DFT results

Task: estimate the DFT (PBEsol) result for w-BN (biaxial ε_∥ = -1.6%, (11-20) plane).
Answer: bulk modulus 427 GPa
As measured, unstrained BN (wurtzite, P63mc) has a bulk modulus of 400 GPa (300 K).

Task: estimate the DFT (PBEsol) result for rock-salt YAs (space group Fm-3m, cubic) (remark: without LO-TO splitting).
Answer: highest zone-center phonon 189 cm-1

Task: estimate the Stillinger-Weber (force field) result for wurtzite ZnS (space group P63mc, hexagonal) (biaxial ε_∥ = +1.5%, (0001) plane) (remark: without LO-TO splitting).
Answer: highest zone-center phonon 468 cm-1
In the lab, unstrained ZnS (F-43m) shows a highest zone-centre phonon of 277 cm⁻¹ (Raman scattering at room temperature).

Q: What does DFT (PBE) give for RhCu (space group P4/mmm, tetragonal)?
A: The volume is 13.3 Å³/atom.

Task: estimate the GFN1-xTB (tight binding) result for cubic BAs (space group F-43m) (-2.25% uniaxial strain along [110]).
Answer: volume 12.9 Å³/atom
Experiment gives unstrained BAs (F-43m) a volume of 13.63 Å³/atom (diffraction).

Task: estimate the DFT (PBE) result for galena (PbS) (space group Fm-3m, cubic).
Answer: calculated band gap 0.49 eV
As measured, PbS (Fm-3m) has a band gap of 0.41 eV (bulk).

Task: estimate the HSE06@PBE result for AlAs (same cell size and shape as AlP).
Answer: calculated smallest direct gap 3.811 eV
As measured, unstrained AlAs (zincblende, F-43m) has a smallest direct gap of 2.95 eV (300 K).

Q: What does DFT (PBEsol) give for MgHg2Te3 (space group P3m1)?
A: The formation energy is -0.36 eV/atom.

Q: What does DFT-LDA give for zinc-blende LiI?
A: The transverse speed of sound in a polycrystal is 1.169 km/s and the elastic Debye temperature is 126.5 K.
As measured, LiI (NaCl structure, Fm-3m) has a transverse speed of sound of 1.609 km/s (polycrystal, derived from elastic constants and density, VRH average) and a Debye temperature of 177 K (298 K, from elastic constants, from room-temperature elastic constants).

Task: estimate the PBE+D3(BJ)+SOC result for fluorite CaF2.
Answer: calculated band gap 7.31 eV
As measured, it has a band gap of 11.8 eV.

Task: estimate the PET-MAD-S 1.6 (machine-learned potential) result for GaBP2 (space group P-4m2).
Answer: volume 15.6 Å³/atom

Task: estimate the DFT-LDA result for Al2RhNi (space group P4/mmm, tetragonal).
Answer: lowest optical phonon at the zone centre (negative if imaginary) 159.4 cm⁻¹